First-principles data

Formula  Symmetry  Case  measured  Theory  Remark  Result
RhCl(CO)2 + N2H4 → Rh(NH2NH)(CO)2 + HCl (gas-phase protonolysis)  -  -  -  r²SCAN-D4//ωB97X-D3(BJ)  the same calculation in ωB97M-V missed its lab check on activation energies  H(TS) − ΣH(isolated starting reactants) at 298 K for step 1 of 2 on the singlet path -66.1 kJ/mol
an O vacancy near the interface of amorphous HfO2 on amorphous InGa3Zn2O8  -  1.7 Å into the amorphous InGa3Zn2O8 from interface 2, at a site bonded to 2 Ga + 1 In + 1 Zn, Fermi level at the VBM of amorphous InGa3Zn2O8, against O2 molecules  -  DFT-HSE06  one site in one model; includes a wider rearrangement of the stack; not checked against measurements  formation energy (q = 0) 3.66 eV
tetragonal TaNi3  -  -  a = 3.627, c = 7.455 Å (diffraction)  DFT-PBEsol  -  lattice constant a 3.5893 Å; unit-cell parameter c 7.3925 Å
pair of neutral Ge and Hf atoms in vacuum  -  lowest electronic state found, head-on collision, by centre-of-mass energy  -  scalar-relativistic CCSD(T)  not checked against measurements; lacks spin-orbit coupling, which matters here; less sure, as one determinant describes the pair poorly  minimum interatomic separation R_min in a collision at 1 eV 1.885 Å; minimum interatomic separation R_min in a collision at 3 eV 1.798 Å; minimum interatomic separation R_min in a collision at 10 eV 1.618 Å
cubic Ag2ScAl  Fm-3m  (110) top surface, current along [1-10], single crystal with fully diffuse surfaces  -  r²SCAN + a Boltzmann size-effect model  not checked against measurements; its bulk resistivity comes from a calculation that missed its lab check  thin-film resistivity at 295 K and 5 nm thickness 34.4 uOhm cm; thin-film resistivity at 295 K and 10 nm thickness 26.2 uOhm cm; thin-film resistivity at 295 K and 20 nm thickness 21.6 uOhm cm
NiSi2  -  densely packed, square-faceted A step on the (111) facet, fluorite structure, unreconstructed, terrace ending in a whole Si-Ni-Si layer, one layer high, from the vicinal (112) surface with terraces 8.8 Å wide, third lowest-energy edge termination in PBEsol at midway chemical potentials, whose least coordinated atom is Ni with 4 neighbours, with 1 fewer Si atom per period than the crystal and its terraces would have, mean over the Ni atoms with 7 neighbours within 2.80 Å  -  DFT-PBEsol  -  displacement Δz from the ideal bulk site along the outward normal of the vicinal surface -0.04 Å; average relative bond-length change Δd/d_bulk -1.1 %; εd − EF (occupied states only) -3.27 eV
amorphous InGaZnO4  -  O atom (bonded to 2 Ga and 1 Zn; 2.48 Å from the defect) at an O vacancy (charge +2; the missing O was bonded to 2 Ga and 1 Zn; nearest metals Ga at 1.6 Å, Zn at 1.9 Å, Zn at 2.5 Å, Ga at 2.8 Å and Zn at 3.1 Å)  -  LAK on r²SCAN geometries  such values missed their lab check; a learned potential made the glass; includes a lasting rearrangement of the glass  ¹⁷O NMR quadrupolar coupling parameter C_Q 3.90 MHz
Ruddlesden-Popper Sr4Ti3O10 with 2 Al for Ti and 1 O vacancy in 2 formula units  -  lowest arrangement found, stress-free, space group Amm2, the ideal Ruddlesden-Popper cell's axes a ≤ b, single domain at 0 K and fixed strain  -  DFT (LDA)  the same calculation in r2SCAN+rVV10 missed its lab check; its symmetry isn't settled  relative permittivity εr in the b direction from the D–E chord between ±1 MV/cm 44.7; induced polarisation along the b axis at 1 MV/cm 3.87 μC/cm²; dielectric energy density at an applied field of 1 MV/cm in the b direction 1.92 J/cm³
a-In-Zn-O (cation ratio In:Zn = 1:1)  -  O atom (bonded to 1 In and 3 Zn; 3.61 Å from the defect) at an O vacancy (charge 0; the missing O was bonded to 4 In; nearest metals In at 1.9 Å, In at 2.1 Å, In at 2.2 Å, In at 2.4 Å and Zn at 3.5 Å)  -  DFT-r2SCAN  such values missed their lab check; a learned potential made the glass; it may ionize in a larger cell; the sign means little, as η is near 1  ¹⁷O NMR quadrupolar coupling parameter C_Q -3.35 MHz; electric field gradient asymmetry parameter 0.92
6-atom molybdenum cluster on the (110) surface of tantalum  -  lowest flat-lying form  -  r²SCAN+rVV10  -  smallest Mo-Mo separation within the cluster 2.44 Å; shortest interatomic distance to Ta in the surface 2.53 Å; sum of the Bader charges of the cluster atoms -1.91 e; μ_spin(cluster), Hirshfeld 0.0 Bohr magnetons; adhesion energy relative to the free cluster frozen in its supported geometry (positive = bound) 21.59 eV
electron-induced fragmentation of gas-phase OsO into O⁺, a neutral osmium atom and 2 outgoing electrons  -  -  -  ωB97M-V//ωB97X-D3(BJ)  not checked against measurements; a ground state's spin is unsure; spin-contaminated; lacks the spin-orbit correction  thermochemical threshold at 0 K 18.52 eV
gaseous zinc dichloride (ZnCl2)  -  Zn atom (bonded to 2 Cl), isolated molecule  -  HSE06 ΔSCF on r²SCAN+rVV10 geometries  its lab check passed, but lacked some of these elements  core-level Zn 2p3/2 binding-energy shift (relative to Zn bonded to 2 C in gaseous ZnMe2) 2.14 eV
gaseous cyclo[CH(SiCl3)CHCHCHCH]  -  -  -  PBE0-D3(BJ)  -  maximum C-C bond length 1.49 Å
C7H5O2⁻(aq)  -  singlet; ligand, in any protonation state: benzoate  -  ωB97M-V/SMD//B3LYP-D4 with 12 explicit outer waters  -  mean sum of IAO partial charges on the outer water molecules -0.30 e
gaseous HCHO  -  -  -  PBE0-D3(BJ)  -  μ 2.36 D; orbital energy of the HOMO, ε_HOMO -7.85 eV; calculated HOMO-LUMO gap 6.47 eV; zero-point energy 70.1 kJ/mol; standard molar entropy S°_m(298 K) 219 J/(mol K)
amorphous Ga2O3  -  Ga atom (bonded to 6 O; 2.50 Å from the defect) at interstitial H (charge +1; as a hydroxyl; nearest metals Ga at 2.4 Å, Ga at 2.5 Å, Ga at 2.6 Å, Ga at 2.6 Å and Ga at 2.7 Å)  -  DFT-r2SCAN  such values missed their lab check; a learned potential made the glass  ⁷¹Ga C_Q 9.0 MHz; electric field gradient asymmetry parameter 0.86
amorphous In-Ga-Zn oxide (In:Ga:Zn = 2:2:1)  -  28 Ga atoms, defect-free, quenched sample 6  -  HSE06 on r²SCAN geometries  such values missed their lab check; a learned potential made the glass  overall mean magnitude of the ⁷¹Ga NMR quadrupolar coupling C_Q 16.9 MHz; mean abs(C_Q) of ⁷¹Ga (19 sites, Ga–O CN = 4) 17.2 MHz; mean abs(C_Q) of ⁷¹Ga (9 sites, Ga–O CN = 5) 16.3 MHz
monoclinic P21/c Hf0.5Zr0.5O2 with 6.25% cation-site Sc doping and 1.56% of O sites vacant for charge compensation  -  clamped to the polar phase's (111) plane at 0% biaxial strain, in its own lowest orientation, one quasi-random Hf15Zr15Sc2O63 cell  -  r²SCAN+rVV10  not checked against measurements; the monoclinic phase is strongly distorted  smallest pseudocubic lattice constant 5.071 Å; intermediate pseudocubic lattice constant 5.176 Å; longest pseudocubic lattice parameter 5.378 Å
a 4-atom Ti cluster on Co(0001)  -  unreacted with the surface  -  RPBE  the same calculation in r2SCAN+rVV10 missed its lab check; its magnetic state differs between methods  energy of the heaped or upright form less the flat-lying form 2.13 eV
dissociative electron attachment to gas-phase SiF3(NH2) yielding SiF2(NH2)⁻ + F  -  -  -  B2GP-PLYP-D3(BJ)//ωB97X-D3(BJ)  not checked against measurements  thermochemical threshold at 0 K 5.35 eV
tetragonal Ru2Al3  I4/mmm  randomly located aluminum vacancy defects (V_Al), 6.0 per 100 lattice sites, or 10% of the Al sites  -  DFT-PBEsol  -  minimum Ru–Ru nearest-neighbor distance 2.36 Å; shortest Ru–Al distance 2.41 Å; minimum Al–Al nearest-neighbor distance 2.58 Å
bare ruthenium(0001)  -  reaction [C2H2O2]H* + RuO4 → [C2H2O2]ORuO2(OH)* at a full inhibitor layer of acetic acid (bound by AcOH → C2H3O2* + ½ H2; 7.6 per nm²), 1.57 nm² cell, gas at 10 Pa  -  transition-state theory on rev-vdW-DF2//r²SCAN+rVV10  not checked against measurements; each molecule is taken to wait as the bound ion; from a constrained structure, not a true saddle; with estimated vibrations  log10 of the rate constant of the reverse reaction in s⁻¹ at 250 °C 2.0
boundary self-diffusion in fcc Ag along the Σ5 (210)[001] STGB  -  -  -  DFT-r2SCAN  this method missed its lab check; may depend on the cell's width  vacancy migration barrier along [1-20] (Ag vacancy) 0.36 eV; Ag SIA migration energy along [1-20] 0.42 eV
cyclo[CCH2CH2CHCHCHCH2CH]* → cyclo[CCH2CHCHCHCHCH2CH]* + H* on Al-terminated θ-CuAl2(001)  -  -  -  harmonic transition-state theory on r²SCAN+rVV10//rev-vdW-DF2  the same calculation in rev-vdW-DF2 missed its lab check on barriers  log₁₀ of the forward rate constant kf (s⁻¹) at 200 °C 0.7; log₁₀ of the forward rate constant kf (s⁻¹) at 300 °C 2.9; log₁₀ of the forward rate constant kf (s⁻¹) at 400 °C 4.5; log10(k_rev/s⁻¹) at 300 °C, per site at unit coverages 6.1
atomic P on the Rh(110) surface  -  1.6 P atoms/nm², most stable site  -  BEEF-vdW on rescaled rev-vdW-DF2 geometries  the same calculation in rev-vdW-DF2 missed its lab check on pure metals  P chemisorption energy (gas ref. PH3 − 3/2 H2, exothermic negative) -2.42 eV
a free-standing (010) film of 6 cation layers cut from polar orthorhombic (Pca21) HfO2  -  polar axis c, with 2 × (O replaced by 2 F) on each face per 26 Å² cell  -  r²SCAN+rVV10  not checked against measurements; the k-mesh can miss a band edge  E_vac − E_CBM(bulk) averaged over both faces 2.67 eV
YAu2Si2  I4/mmm  r2SCAN structure  -  LAK + Boltzmann transport with a constant relaxation time  the same calculation in r2SCAN missed its lab check on Hall coefficients for a constant mean free path  normal Hall coefficient at 295 K (low field along a, negative for n-type conduction) 1.92 ×10⁻¹⁰ m³/C; low-field ordinary Hall coeff. (295 K, B ∥ c, n-type negative) 0.575 ×10⁻¹⁰ m³/C; directionally averaged low-field Hall coefficient R0 at T = 295 K 1.47 ×10⁻¹⁰ m³/C
bixbyite In2O3  -  (H_i–C_O) defect complex, in its lowest form at each charge  -  DFT-HSE06  not checked against measurements  ΔEf (q = +1, EF = E_VBM) at a hydrostatic volume change ΔV/V0 = -1.5% 143 meV; ΔEf (q = +1, EF = E_VBM) at a hydrostatic volume change ΔV/V0 = +1.5% -149 meV; formation energy relative to the unstrained crystal at -2% biaxial strain in the (001) plane, most stable orientation, defect charge +1, Fermi energy at the valence band edge -153 meV; formation energy relative to the unstrained crystal at +2% biaxial strain in the (001) plane, most stable orientation, defect charge +1, Fermi energy at the valence band edge -370 meV; ΔE_form (-1% strain, uniaxial stress ∥ [110], q = +1, EF at VBM, most stable orientation) -38 meV; ΔE_form (+1% strain, uniaxial stress ∥ [110], q = +1, EF at VBM, most stable orientation) -122 meV
gas-phase abstraction pathway from ZrF4 + SiH3 to ZrF3 + SiH3F  -  -  -  transition-state theory with Eckart tunneling on PW6B95-D3(BJ)//ωB97X-D3(BJ)  not checked against measurements  log10(k∞/cm³ molecule⁻¹ s⁻¹) at 100 °C -17.0; log10(k∞/cm³ molecule⁻¹ s⁻¹) at 200 °C -16.1; log10(k∞/cm³ molecule⁻¹ s⁻¹) at 300 °C -15.4; log10(k∞/cm³ molecule⁻¹ s⁻¹) at 400 °C -15.0
HfZrO4  Pc  Cu on Hf's site, net spin 3 μB at charge +2 and 4 μB at charge +1, in a metastable form at charge +2  -  DFT-HSE06  the same atoms are lower as another defect; may be a broken-symmetry spin state; one charge is never the lowest (negative U); the spin is unsure; the host also self-traps holes; such barriers missed their lab check, and real ones can be far lower  hole capture barrier Eb (classical, CCD, initial charge state q = +1) 0.12 eV
cubic Zr3Al  Pm-3m  stoichiometric crystal  -  PBEsol + transition-state theory with r²SCAN vibrations  the same calculation in r2SCAN missed its lab check on diffusion in compounds; leaves out a mechanism that could be faster; a lower path may exist  activation energy for net-transport (not tracer) diffusion of Al at 300 °C 3.97 eV; log₁₀ of the Al diffusivity for net mass transport (not the tracer diffusivity) in cm²/s at 100 °C -52.7; log₁₀ of the Al diffusivity for net mass transport (not the tracer diffusivity) in cm²/s at 300 °C -34.0; log₁₀ of the Al diffusivity for net mass transport (not the tracer diffusivity) in cm²/s at 400 °C -28.8
a-Si3N4 with 4.3 NH2/nm² and 4.3 NH/nm²  -  etch step (*N)2SiF2 + HF(g) → (*N)SiF3 + *NH (HF breaking the Si-N back bond, with a neighbouring group of the surface as the proton's relay; once the site has reacted with 1 HF), at the Si that starts bonded to F at 1.59, F at 1.60, N at 1.72 and N at 1.73 Å, whose 1.73 Å bond breaks, 1.16 nm² cell  -  HSE06-D3(BJ)//r²SCAN+rVV10  one patch of a glass that a learned potential made; one site of one small amorphous model; the surface is metastable, as it has a lower form  calculated Eg of the thin slab before reaction, surface states included 4.62 eV; E_HOMO − E_vac of the slab before reaction -5.64 eV; lowest unoccupied orbital energy of the initial slab on the absolute vacuum scale -1.02 eV